Calculated properties

Ti3NbCN3 [#123] by mBEEF → cell volume per atom 9.9 Å³ per atom
hafnium molybdenum germanide HfMoGe [#62], under biaxial strain of -1% in the (010) plane by GGA-PBEsol → cell volume per atom 16.6 Å³ per atom
ordered InAs0.5P0.25Sb0.25 [#82], under biaxial strain of +2% in the (001) plane by GGA-PBEsol → cell volume per atom 29.4 Å³ per atom
barium zinc germanide BaZn2Ge2 [#69] by MACE-MPA-0 (machine-learned potential) → cell volume per atom 22.5 Å³ per atom
In2AlGaS4 [P1] by PET-OMat-S (machine-learned potential) → cell volume per atom 26.8 Å³ per atom
Ga4NAs2Sb [#121], at p = 1.5 GPa by HSE → cell volume per atom 20.1 Å³ per atom
CsYTe2 [P-3m1] by PET-OMat-S (machine-learned potential) → cell volume per atom 40.5 Å³ per atom
CdI2-type HfSe2, -2% [0001] uniaxial strain by PET-OMat-S+D3(BJ) (machine-learned potential) → cell volume per atom 23.9 Å³ per atom
Mg2CdO3 [P-3m1] by LDA → cell volume per atom 10.3 Å³ per atom
scandium selenide Sc3Se [#63] by LDA → cell volume per atom 19.7 Å³ per atom
yttrium aluminum oxide YAlO3 [#26] by GGA-PBEsol → cell volume per atom 10.8 Å³ per atom [observed: YAlO3 (P63/mmc): volume 12.34 Å³/atom (diffraction)]
lanthanum bismuth selenide La6BiSe12 [#148] by GGA-PBEsol → cell volume per atom 30.2 Å³ per atom